Computed values

Ge15 Si1 (Cm, no. 8) by HISS → calculated max. energy gap near E_F 0.985 eV, calculated occupied-unoccupied gap 0.985 eV
Ba1 Ga2 Se4 (Cccm, no. 66) by r2SCAN+D3(BJ) → calculated max. energy gap near E_F 2.279 eV, calculated occupied-unoccupied gap 2.279 eV
Hf2 O8 Si1 Ti1 (I-4m2, no. 119), substitutional In on the Si site, 1-in-4 replacement by HSE06 → calculated max. energy gap near E_F 5.287 eV, calculated occupied-unoccupied gap 0.000 eV, cell spin magnetic moment 1 Bohr magnetons, largest local spin magnetic moment μ_spin 0.119 Bohr magnetons
F6 Mg1 Ra2 (I4/mmm, no. 139), neutral Ra vacancy, 45-atom simulation cell by BEEF-vdW → calculated max. energy gap near E_F 6.856 eV, calculated occupied-unoccupied gap 0.000 eV
Bi4 O11 Ta2 (P-1, no. 2), substitutional Se on the O site (site 4 of 11), 1-in-22 replacement by BLYP → calculated max. energy gap near E_F 2.457 eV, calculated occupied-unoccupied gap 2.457 eV
stannite-type CuMn2InSe4 (I-42m), Fe substituting for Mn, 1 in 8 by HISS → calculated max. energy gap near E_F 2.383 eV, calculated occupied-unoccupied gap 2.383 eV, cell spin magnetic moment 1 Bohr magnetons, largest local spin magnetic moment μ_spin 4.568 Bohr magnetons
Cl5 F1 Rb2 Re1 (I4mm, no. 107), substitutional Br on the Cl site (site 1 of 2), 1-in-20 replacement by PBEsol → calculated max. energy gap near E_F 0.668 eV, calculated occupied-unoccupied gap 0.668 eV
Hg1 S4 Te2 Zn5 (R3, no. 146) by SG4 → calculated max. energy gap near E_F 0.560 eV, calculated occupied-unoccupied gap 0.560 eV
H2 Mn1 O7 P2 (C2/c, no. 15), substitutional Si on the P site, 1-in-8 replacement by r2SCAN+rVV10 → calculated max. energy gap near E_F 2.204 eV, calculated occupied-unoccupied gap 0.060 eV
Ge2 O5 Sr1 (C2/c, no. 15) by r2SCAN+D3(BJ) → calculated max. energy gap near E_F 3.304 eV, calculated occupied-unoccupied gap 3.304 eV
Cd7 Se3 Te4 (R3m, no. 160), substitutional S on the Te site (site 1 of 4), 1-in-12 replacement by HSE06 → calculated max. energy gap near E_F 1.022 eV, calculated occupied-unoccupied gap 1.022 eV
ilmenite-type ZnTiO3 (R-3), Co substituting for Zn, 1 in 8 by PBEsol+U (remark: doubtful) → calculated max. energy gap near E_F 1.318 eV; vs measured: undoped ZnTiO3 (R-3): band gap = 3.1 eV
O5 Si1 Sr3 (I4/mcm, no. 140) by HSE06 → calculated max. energy gap near E_F 5.557 eV, calculated occupied-unoccupied gap 5.557 eV
tetragonal PbTiO3 (P4mm), Se substituting for Pb, 1 in 6 by DD-PBE0 (remark: doubtful) → calculated max. energy gap near E_F 1.701 eV
O4 Ti1 Zn2 (P4_322, no. 95), substitutional Mn on the Zn site (4-fold site), 1-in-8 replacement by GW (G0W0 from r2SCAN) → calculated max. energy gap near E_F 3.702 eV, calculated occupied-unoccupied gap 3.702 eV; vs measured: undoped O4 Ti1 Zn2 (cubic inverse spinel, Fd-3m): optical gap = 3.56 eV (direct Tauc plot, phase assigned within multiphase powder, diffuse reflectance Tauc plot)
RbCaH3 (Pm-3m), Sr substituting for Ca, 1 in 8 by DSH → calculated max. energy gap near E_F 6.066 eV, calculated occupied-unoccupied gap 6.066 eV
orthorhombic CuGeO3 (Pmma, no. 51) by Hartree-Fock (remark: not the ground state) → calculated max. energy gap near E_F 12.74 eV, calculated occupied-unoccupied gap 12.74 eV; vs measured: optical gap = 3.5 eV (roughly, at an unstated temperature, from the absorption edge)
Al3 Ga2 P3 Sb2 (Cm, no. 8), substitutional Zn on the Ga site (site 1 of 2), 1-in-6 replacement by LMBJ → calculated max. energy gap near E_F 1.170 eV, calculated occupied-unoccupied gap 0.000 eV
Mo3 S3 Se5 W1 (Pm, no. 6), substitutional P on the S site (site 1 of 3), 1-in-6 replacement by HSE06+D3(BJ) → calculated max. energy gap near E_F 0.753 eV, calculated occupied-unoccupied gap 0.000 eV
wolframite-type ScTaO4, substitutional Si on the O site (next to 2 Sc and 1 Ta), 1-in-16 replacement by HSE06 → calculated max. energy gap near E_F 2.102 eV, calculated occupied-unoccupied gap 1.153 eV
Pb3 S3 Sn2 Te2 (Cm, no. 8), neutral S vacancy (site 2 of 3), 30-atom simulation cell by HLE16 → calculated max. energy gap near E_F 0.605 eV, calculated occupied-unoccupied gap 0.060 eV
As1 H1 Sr1 (P2_1/m, no. 11), neutral Sr vacancy, 48-atom simulation cell by mBEEF → calculated max. energy gap near E_F 1.399 eV, calculated occupied-unoccupied gap 0.000 eV
As1 Co1 Te1 (P2_13, no. 198) by LDA → calculated max. energy gap near E_F 0.349 eV, calculated occupied-unoccupied gap 0.349 eV
Cd1 Cu1 Ga1 S3 (Cm, no. 8), substitutional P on the S site (next to 2 Cd, 1 Cu and 1 Ga), 1-in-18 replacement by LDA → calculated max. energy gap near E_F 0.236 eV, calculated occupied-unoccupied gap 0.000 eV